Computed values

2H delafossite copper(I) aluminate; DFT (PBEsol); ρ 5.135 g/cc; average nearest-neighbor distance ⟨dNN⟩ 1.865 Å; lattice parameter a 2.850 Å; unit-cell parameter c 11.27 Å; ⟨dNN⟩ (Al site, 6-fold coordination) 1.908 Å; vs expt.: a = 2.863, c = 11.314 Å; CuAlO2 (rhombohedral, R-3m): density = 5.104 g/cm³ (X-ray)
Pb2ZrSnO6 (space group P4/mmm, No. 123), at 2.5 GPa; HSE06@PBE; calculated smallest direct gap 3.553 eV
Co11GeSi4 (space group Pm-3m, No. 221); DFT (PBE); formation enthalpy -0.24 eV/atom
GeSi5 (space group Imm2, No. 44), at 2 GPa; DFT-LDA (remark: without LO-TO splitting); highest-frequency Γ mode without LO–TO splitting 522 1/cm
Mg7PbSe6Te2 (space group Amm2, No. 38), +1.2% uniaxial strain along [001]; DFT (PBEsol); mean atomic volume 29.3 Å^3/atom
CuZnS2 (space group P-4m2, No. 115); PET-OMat-S (machine-learned potential); K0 75 GPa
NiSn (space group Pnma, No. 62), -2.25% uniaxial strain along [001]; DFT (PBEsol); frequency of the lowest Γ-point optical mode (negative values denote imaginary frequencies) 90.32 1/cm
Hf4ZrC5 (space group I4/mmm, No. 139), +1.5% biaxial strain in the (001) plane, other dimensions held; LDA (VWN); calculated band gap 0.00 eV
SnSi3O8 (space group Cmmm, No. 65), +1.2% uniaxial strain along [100]; DFT (PBEsol); static dielectric constant κ 13.9
Mg5Ag (space group R32, No. 155); DFT (PBEsol); ρ 3.112 g/cc; average nearest-neighbor distance ⟨dNN⟩ 3.040 Å; lattice parameter a 5.346 Å; unit-cell parameter c 14.84 Å; ⟨dNN⟩ (Ag site, 12-fold coordination) 3.060 Å
MgZn4Se3Te2 (space group R3m), on the lattice of MgCd4Se3Te2; PBE+D4 (remark: doubtful: the gap is so narrow that the bands may be inverted); me* 0.07 m₀
SbB5N6 (space group P-6m2, No. 187); PBE+D3(BJ); mean atomic volume 11.0 Å^3/atom
GaAl3As4 (space group Pmm2, No. 25); DFT (PBEsol); average DOS within approximately ±0.2 eV of the Fermi level 0.420 states/eV per atom
TiVMoN3 (space group P3m1, No. 156); PET-OMat-S (machine-learned potential); mean atomic volume 9.5 Å^3/atom
Ge3Si (space group C2/m), +1% uniaxial strain along [001]; DFT-LDA; frequency of the lowest Γ-point optical mode (negative values denote imaginary frequencies) 61.40 1/cm
ZrTiN2 (space group Cmmm), -1% biaxial strain in the (010) plane; DFT (PBEsol); average DOS within approximately ±0.4 eV of the Fermi level 0.371 states/eV per atom; strain energy 3.742 meV per atom; average of the two in-plane principal stresses (tension taken as positive) -5.575 GPa
Sn3HfO8 (space group Cmmm, No. 65), on the lattice of Sn3GeO8; DFT (PBE); calculated band gap 2.27 eV
Ge3Si3N8 (space group R-3m, No. 166), +1.5% biaxial strain in the (0001) plane; RPBE; calculated band gap 2.44 eV
ReMoS2Se2 (space group P3m1, No. 156); optB88-vdW; mean atomic volume 19.8 Å^3/atom
orthorhombic ZnGeN2 (space group Pna21), -1% biaxial strain in the (100) plane; DFT (PBE); lattice parameter a 5.555 Å; b-axis length 6.434 Å; unit-cell parameter c 5.201 Å; ρ 5.932 g/cc; average nearest-neighbor distance ⟨dNN⟩ 1.917 Å; min. N–1NN distance 1.874 Å; vs expt.: ZnGeN2 (ordered orthorhombic, wurtzite-derived, Pna21): a = 6.45, b = 5.462, c = 5.193 Å (powder X-ray diffraction, on the paper's own axes)
MoSSe, sheet; DFT (r2SCAN); ionization potential 5.82 eV
Sr2ZrTiO6 (space group P4/mcc, No. 124), +2% biaxial strain in the (001) plane; DFT (PBEsol) (remark: doubtful); me* 0.76 m₀
stishovite (silicon dioxide) (space group P4_2/mnm, No. 136); PBE+D3(BJ); formation enthalpy -2.65 eV/atom; vs expt.: formation enthalpy = -874.4 kJ/mol, or -3.0207 eV/atom (stishovite, 298 K)
Mg4GeSiO8 (space group P3m1, No. 156), +0.8% uniaxial strain along [0001]; rigid-ion Morse (force field); mean atomic volume 11.1 Å^3/atom